compound	space group	case	method	remark	result	lab value
Au$_{2}$Ni$_{4}$Si$_{7}$	C2/m	-	DFT (PBEsol)	-	volume 13.7 Å³/atom	-
Pt$_{9}$SnZn$_{2}$	P4/mmm	nickel incorporated on the platinum sublattice (NiPt) (site 1 of 4), substitution level 1/18	MACE-MPA-0 (machine-learned potential)	-	substitution energy 0.14 eV	-
titanium disulphide (TiS$_{2}$)	P6$_{3}$mc	-	HSE06+D3	-	volume 19.7 Å³/atom	TiS2 (C2/m): volume = 39.12 Å³/atom (diffraction)
Ta2Ni3	P4/nmm	(100) surface, 9.4 Å film	DFT-LDA	-	density of states within about 0.2 eV of the Fermi level 0.898 states/eV per atom	-
Al$_{5}$As$_{3}$GaSb$_{3}$	P3m1	silicon incorporated on the arsenic sublattice (SiAs) (next to 3 Al and 1 Ga), substitution level 1/12	r2SCAN+rVV10	doubtful: it includes the strain energy of another functional's geometry	substitution energy 1.75 eV	-
CdMg$_{3}$O$_{4}$	Cmmm	nitrogen incorporated on the oxygen sublattice (NO) (next to 1 Cd and 5 Mg), substitution level 1/16	DFT (PBEsol)	-	substitution energy 5.30 eV	-
CsRbAuP	P21/m	neutral H interstitial, 32-atom cell	HSE06 hybrid DFT	doubtful	net spin moment of the cell 0.500 μB; largest spin moment on one atom 0.023 μB	-
KAcCl4	P4/mmm	Na substituting for K, 12.5% Na	r2SCAN meta-GGA	-	calculated widest gap near the Fermi level 5.067 eV; calculated gap between filled and empty levels 5.067 eV	-